Calculated properties

compound & space group & system & theory & remark & result & experiment \\
\hline
rhombohedral La$_{2}$FeZnO$_{6}$ & R-3 & P = 5 GPa & CHGNet 0.3.0 (machine-learned potential) & without LO-TO splitting & maximum zone-center phonon frequency (no LO-TO splitting) 645 cm-1 & - \\
orthorhombic PtNO$_{2}$F$_{6}$ & Cmmm & P = 2 GPa & r2SCAN+D3(BJ) & doubtful: two programs disagree under rVV10 & a-axis length 6.381 Å; ΔV/V$_{0}$ -6.815 % & - \\
Cu & Fm-3m & +1% uniaxial strain along [110] & DFT-HSE06 & - & calculated band-gap energy 0.00 eV & unstrained Cu (Fm-3m): band gap = 0 eV (a metal, no gap) \\
tetragonal Sr$_{2}$Fe$_{2}$OSe$_{2}$F$_{2}$ & I4/mmm & - & DFT-PBEsol & - & maximum local spin moment 3.186 μ_B & - \\
orthorhombic PbSi$_{3}$CGe$_{3}$ & Amm2 & under biaxial strain of +2.25% in the (010) plane & DFT-PBEsol & - & atomic volume 19.1 A^3/atom & - \\
Cd2PtAg & P4/mmm & - & optB88-vdW & - & density of states N(E) averaged over approximately E$_{F}$ ± 0.2 eV 0.308 states/eV per atom & - \\
rhombohedral Ga$_{4}$BAs$_{5}$ & R3m & uniaxially strained by -0.5% along [11-20] & MACE-MPA-0 (machine-learned potential) & - & strain energy 0.162 meV atom⁻¹; uniaxial normal stress (compression negative) -0.476 GPa & - \\
orthorhombic ordered CaTe$_{0.2}$Se$_{0.8}$ & Immm & - & MACE-MPA-0 (machine-learned potential) & - & G$_{VRH}$ 30.14 GPa; E$_{Hill}$ 73.99 GPa; Poisson's ratio (Voigt–Reuss–Hill average) 0.228; longitudinal acoustic velocity (polycrystalline average) 4.716 km s⁻¹; speed of sound (shear waves, polycrystal) 2.800 km s⁻¹; θ$_{D}$ from the mean sound velocity 304.7 K & - \\